Simulation summary

| crystal | symmetry | system | experiment | theory | remark | result |
|---|---|---|---|---|---|---|
| EuAgSeF | P4/nmm, #129 | under uniaxial strain of +3% in the [110] direction, other dimensions fixed | - | PET-OMat-S (machine-learned potential) | without LO-TO splitting | highest-frequency Γ mode without LO–TO splitting 253 cm⁻¹ |
| YPd2Al | P63/mmc | at 3 GPa | - | PET-OMAD-S (machine-learned potential) | - | softest optical mode frequency at q = 0 (negative if unstable) 79.46 cm⁻¹ |
| BaSr2MgTe4 | P2/m, #10 | - | - | r2SCAN | - | density 4.798 g/cm³; average nearest-neighbor distance ⟨dNN⟩ 3.256 Å; a 8.147 Å; unit-cell parameter b 4.686 Å; cell length c 8.150 Å; interaxial angle β in the conventional cell 109.5 ° |
| LiTi2C | R3m, #160 | - | - | r2SCAN | - | density 3.104 g/cm³; average nearest-neighbor distance ⟨dNN⟩ 2.337 Å; a 3.054 Å; cell length c 22.79 Å; average of the 12 shortest interatomic distances from the Li site 3.123 Å |
| TlPS3 | Immm | - | - | r2SCAN | - | softest optical mode frequency at q = 0 (negative if unstable) 20.24 cm⁻¹; relative permittivity εr (electronic contribution, averaged over directions) 5.350; direction-averaged n(0) 2.313 |
| monoclinic NiP2 | - | -1.5% biaxial strain parallel to (010) | NiP2 (C2/c): a = 6.374, b = 5.616, c = 5.629 Å (single crystal, 100 K, single-crystal X-ray diffraction, on the paper's own axes); unstrained NiP2 (C2/c): density 4.576 g/cm³ (x-ray) | r2SCAN | - | a 6.363 Å; unit-cell parameter b 5.600 Å; cell length c 5.507 Å; density 4.676 g/cm³; average nearest-neighbor distance ⟨dNN⟩ 2.170 Å; min. P–1NN distance 2.170 Å |
| scheelite-type PbWO4 | I4_1/a, #88 | - | - | HSE06 | - | softest optical mode frequency at q = 0 (negative if unstable) 47.67 cm⁻¹ |
| LN-type ZnTiO3 | - | -3% biaxial strain parallel to (0001) | - | r2SCAN | - | strain energy 23.92 meV atom⁻¹; direction-averaged in-plane stress σip (positive for tension) -12.67 GPa |